| crystal | symmetry | case | method | remark | average volume per atom [A^3/atom] | measured |
|---|---|---|---|---|---|---|
| CsCl-type RhIn | Pm3̄m | - | SevenNet-0 (machine-learned potential) | - | 17.0 | volume = 16.32 Å³/atom (diffraction) |
| O4 Ti1 W1 | I4₁md | biaxial ε_∥ = +1.6%, (001) plane | GGA-PBEsol | - | 11.0 | - |
| Mn2 Pd5 Si1 | Pbam | - | MACE-MPA-0 (machine-learned potential) | not the ground state | 14.8 | - |
| Pd7AuIn4 | P-6m2 | - | r²SCAN | - | 17.0 | - |
| Cl2 Po1 | P4/mmm | optimization started from an orthorhombic Pmmm cell | PET-MAD-S 1.6 (machine-learned potential) | - | 28.0 | Cl2 Po1 (Pmmm): volume = 23.77 Å³/atom (diffraction) |
| C₂₃H₁₂F₃NO₆S₄ | P1̄ | under an applied pressure of 2 GPa | PET-OMat-S+D3(BJ) (machine-learned potential) | - | 10.0 | C23H12F3NO6S4 (P-1) at ambient pressure: volume = 12.19 Å³/atom (300 K, diffraction) |
| Ag1 C2 Rb1 | P4₂/mmc | - | LDA | doubtful: it relaxed to a cell whose proportions differ from the given one's by over 8% | 24.2 | - |
| Au3 Cu1 Ir4 Ni2 Pt6 | P1 | under an applied pressure of 1.5 GPa | BEEF-vdW | - | 15.2 | - |
| Ta3NbMo2 | I4/mmm | I4/mmm order with 67% unlike pairs | GGA-PBEsol | - | 16.7 | - |
| Ag4 Cu3 | I4/mmm | - | HSE12s | - | 15.5 | - |
| AgSbO2 | R-3m | - | SevenNet-l3i5 (machine-learned potential) | - | 15.9 | - |
| Au1 Ga1 | Pnma | - | PET-MAD-S 1.6 (machine-learned potential) | - | 17.8 | volume = 17.14 Å³/atom (diffraction) |
| Ce1 Mg4 Nd1 Si4 | I4/mmm | - | HSE | - | 21.0 | - |
| Hf1 O8 Sn3 | P422 | - | HSE | - | 11.0 | - |
| C2 Nb2 Si1 Ta2 | R3m | biaxial ε_∥ = +1.2%, (0001) plane | PET-OMat-S (machine-learned potential) | - | 14.3 | - |
| Ag2 Al1 Ga1 O4 | P2/m | - | GGA-PBEsol | - | 11.4 | - |
| PdNi | Cmcm | no spin | GGA-PBEsol | - | 12.6 | - |
| L12 Ag₃In | - | +1.2% uniaxial strain parallel to [111] | GGA-PBEsol | - | 17.8 | unstrained Ag3In (Pm-3m): volume = 17.79 Å³/atom (diffraction) |
| Ag1 Cu1 Hg1 S4 Zr1 | I4̄ | - | GGA-PBEsol | - | 22.2 | - |
| wurtzite AlAs | P63mc | +1% uniaxial strain along [0001] | rSCAN | - | 23.0 | unstrained AlAs (F-43m): volume = 22.67 Å³/atom (diffraction) |
| Al1 As6 Ga4 In1 | Pmm2 | - | r²SCAN | - | 23.7 | - |
| alpha-Ti₃AlC₂ | - | - | GGA-PBEsol | - | 12.4 | - |
| YScO3 | Pnma | -3% uniaxial strain along [001] | GGA-PBEsol | - | 12.0 | - |
| Nb1 Rh1 | Pmma | - | HSE | - | 15.4 | Nb1 Rh1 (P4/mmm): volume = 15.38 Å³/atom (diffraction) |